First-principles data

1. α-gadolinium metal: r2SCAN+D4 volume 34 Å³ per atom [experiment: volume = 33.10 Å³/atom (diffraction)]
2. tolbachite (cupric chloride) (space group C2/m): optB86b-vdW volume 22 Å³ per atom [experiment: volume = 21.92 Å³/atom (diffraction)]
3. Ag2KSbS3 (space group P-1): revPBE volume 28 Å³ per atom [experiment: volume = 24.70 Å³/atom (293 K, diffraction)]
4. SnMn3 (space group P6_3/mmc): r2SCAN volume 17 Å³ per atom [experiment: volume = 15.77 Å³/atom (diffraction)]
5. sphalerite-type cuprous fluoride: HSEsol volume 14 Å³ per atom
6. rock-salt LaSe (space group Fm-3m): r2SCAN volume 28 Å³ per atom [experiment: volume = 27.82 Å³/atom (diffraction)]
7. Al4W (space group Cm): PBE volume 16 Å³ per atom
8. CuFeSe2 (space group P-42m): HSEsol volume 22 Å³ per atom [experiment: CuFeSe2 (P-42c): volume = 21.12 Å³/atom (diffraction)]
9. titanium monoboride (space group Pnma): PBE volume 11 Å³ per atom [experiment: volume = 10.67 Å³/atom (diffraction)]
10. V6O13 (space group C2/m): HSEsol volume 11 Å³ per atom [experiment: volume = 11.49 Å³/atom (diffraction)]
11. α-zirconium tungstate: PBEsol volume 18 Å³ per atom [experiment: volume = 17.44 Å³/atom (diffraction)]
12. C14 HfMn2 (space group P63/mmc): PBE0 volume 18 Å³ per atom [experiment: volume = 14.79 Å³/atom (diffraction)]
13. tin tetrafluoride (space group I4/mmm): PET-MAD (a learned potential that was trained on r2SCAN), at its own relaxed structure and not DFT's volume 13 Å³ per atom [experiment: volume = 13.01 Å³/atom (diffraction)]
14. Tl (space group P63/mmc): r2SCANh volume 30 Å³ per atom [experiment: volume = 28.57 Å³/atom (297 K, diffraction)]
15. InLa4SbS9 (space group P4_12_12): r2SCAN volume 25 Å³ per atom [experiment: volume = 24.90 Å³/atom (293 K, diffraction)]
16. neighborite (sodium magnesium fluoride): AM05 volume 12 Å³ per atom [experiment: volume = 11.21 Å³/atom (200 K, diffraction)]
17. beta-iron monoboride (space group Pnma): r2SCAN+D4 volume 8 Å³ per atom [experiment: volume = 8.23 Å³/atom (300 K, diffraction)]
18. AlZrNi2 (space group Fm-3m): vdW-DF2 volume 15 Å³ per atom
19. W2BiErO9 (space group Pnma): revPBE volume 14 Å³ per atom [experiment: volume = 13.79 Å³/atom (293 K, diffraction)]
20. AuLa (space group Pnma): r2SCAN+rVV10 volume 27 Å³ per atom
21. Sn2P2S6 (space group Pc): PBE volume 25 Å³ per atom [experiment: volume = 22.86 Å³/atom (diffraction)]
22. CsLiSO4 (space group Pnma): RPBE volume 18 Å³ per atom [experiment: volume = 16.19 Å³/atom (diffraction)]
23. chalcopyrite cadmium tin arsenide: MS2 volume 28 Å³ per atom
24. thallium(I) chloride (space group Pm-3m): HSEsol volume 27 Å³ per atom [experiment: volume = 29.68 Å³/atom (diffraction)]